Calculated properties

PBEsol run on Al3GaSc2N6 (P3m1) finished: total (electronic + ionic) dielectric constant = 32.3
HSE06 run on LaLi5F8 (I-4m2) finished: softest optical mode frequency at q = 0 (negative if unstable) = -41.74 1/cm
HSE06 run on Zn2HgCdTe4 (Cm), uniaxial strain ∥ [100]: +2%, transverse dimensions constant (remark: without LO-TO splitting) finished: ω_max(Γ) = 166 1/cm
r2SCAN+D3(BJ) run on NbPtSe4 (P2/m), lattice fixed to that of ZrNbSe4 (remark: without LO-TO splitting) finished: ω_max(Γ) = 245 1/cm
LDA run on ZrSc2N3 (Immm), uniaxial strain ∥ [010]: -1.5%, transverse dimensions constant finished: DOS within ~0.2 eV of E_F = 0.178 states/eV per atom, strain energy E_s = 4.293 meV/atom, stress along the uniaxial loading direction (positive for tension) = -8.594 GPa
PBEsol+DMFT run on CuBa2SeO6 (Fm-3m) finished: largest persistent d-electron local moment in the paramagnet = 0.887 Bohr magnetons, largest instantaneous d-electron local moment = 0.968 Bohr magnetons
LDA (VWN) run on hexagonal WSi2 (P6222), +2% biaxial strain in the (10-10) plane finished: calculated electronic band gap = 0.00 eV [lab value: WSi2 (hexagonal, P6222): band gap 0.4 eV (film, resistivity vs temperature)]
MACE-MPA-0 (machine-learned potential) run on Cr4TaTi (F-43m) finished: formation energy from the elements = -0.12 eV atom⁻¹
r²SCAN run on V2ZrN (Cmmm) finished: cell volume per atom = 13.4 Å3/atom
PBEsol run on HfIrCu (Cmcm), +1.6% biaxial strain in the (010) plane finished: DOS within ~0.2 eV of E_F = 0.590 states/eV per atom, strain energy E_s = 6.966 meV/atom, mean biaxial stress (tension positive) = 4.346 GPa
optB88-vdW run on SnGe3O6 (R3) finished: cell volume per atom = 14.7 Å3/atom
r²SCAN run on Mg2BaP2O8 (R-3) finished: cell volume per atom = 12.1 Å3/atom
GLLB-SC run on SrBaTe2 (P4/mmm) finished: calculated direct band gap = 3.349 eV
MACE-MPA-0 (machine-learned potential) run on CsRbLa2O4 (P-6m2) finished: formation energy from the elements = -2.73 eV atom⁻¹
r2SCAN+D3(BJ) run on BiSbSTeSe (Cm), +2% biaxial strain in the (100) plane finished: lattice parameter a = 19.62 Å, unit-cell parameter b = 4.198 Å, c-axis lattice parameter = 7.314 Å, ρ_calc = 6.311 g/cc, average nearest-neighbour interatomic distance = 2.795 Å, shortest Se–neighbor distance in the first coordination shell = 2.671 Å
r²SCAN run on half-Heusler SnPtMg finished: electron-phonon mass enhancement parameter λ = 0.349, electron mean free path (EMFP) at 300 K = 14.24 nm
HISS run on GaIrGe (F-43m), lattice fixed to that of CoGaGe finished: DOS within ~0.2 eV of E_F = 0.341 states/eV per atom, avg. Fermi velocity v_F = 10.95 10⁵ m/s
N12 run on Zn4MgO5 (I4/m) finished: average electron effective mass = 0.24 mₑ
r²SCAN run on Ga5AuZr3 (P-62m) finished: cell volume per atom = 17.9 Å3/atom
optB88-vdW run on TaHf3S6TeSe (Cm) finished: DOS within ~0.4 eV of E_F = 0.353 states/eV per atom, energy relative to the composition-weighted average of Hf3TaS6Se2 and Hf3TaS6Te2 in their C2/m forms = 2.394 meV/atom
PBEsol run on delafossite CuScO2 (R-3m), -1.6% strain applied along the [1-100] axis finished: softest optical mode frequency at q = 0 (negative if unstable) = 133.5 1/cm, ε_∞ (isotropic average) = 6.154, long-wavelength refractive index n_∞ averaged over polarisation directions = 2.481
PBEsol run on GaB2NP2 (P3m1) (remark: without LO-TO splitting) finished: ω_max(Γ) = 919 1/cm
PET-OMAD-S (machine-learned potential) run on Si-III, at a pressure of 2 GPa finished: longitudinal acoustic velocity (polycrystalline average) = 7.139 km/s, transverse sound velocity v_t of the polycrystalline aggregate = 3.403 km/s, Θ_D (elastic) = 438.4 K [lab value: Si (Fd-3m) at ambient pressure: longitudinal speed of sound 8.99 km/s (single crystal), transverse speed of sound 5420 m/s (average value); Si (Ia-3) at ambient pressure: Debye temperature 517 K (polycrystal, calorimetric, low-temperature heat capacity)]
PBEsol run on AlZn3Mg2 (R-3m), -0.8% (0001) biaxial strain finished: cell volume per atom = 16.5 Å3/atom
MACE-MPA-0+D3(BJ) (machine-learned potential) run on Zn4CdS2Te3 (R3m), -0.8% (10-10) biaxial strain (remark: without LO-TO splitting) finished: ω_max(Γ) = 302 1/cm
rev-vdW-DF2 run on AuLu3O6 (P-1) finished: average electron effective mass = 1.62 mₑ
TM run on Zn3Al (I4/mmm) finished: cell volume per atom = 14.5 Å3/atom
GW (G0W0@r2SCAN) run on VHfI6 (C2/m), -0.75% (0001) biaxial strain finished: calculated electronic band gap = 1.99 eV
PBEsol run on RbLaS2 (P-3m1) finished: softest optical mode frequency at q = 0 (negative if unstable) = 48.97 1/cm, Tr(κ_L)/3 at 300 K = 2.732 W/m·K, 300 K lattice thermal conductivity (LTC) transverse to the c axis = 3.276 W/m·K, c-axis lattice thermal conductivity at 300 K = 1.644 W/m·K, mean κ_lat of the monoisotopic crystal at T = 300 K = 2.744 W/m·K
rev-vdW-DF2 run on 3R-GaSe, +0.8% strain applied along the [1-100] axis finished: strain energy E_s = 0.401 meV/atom, stress along the uniaxial loading direction (positive for tension) = 0.649 GPa
r²SCAN run on Ga2Au2ScCa (P-3m1) finished: DOS within ~0.2 eV of E_F = 0.372 states/eV per atom
r²SCAN run on La2TaNb3Au4 (C222) finished: DOS within ~0.2 eV of E_F = 1.268 states/eV per atom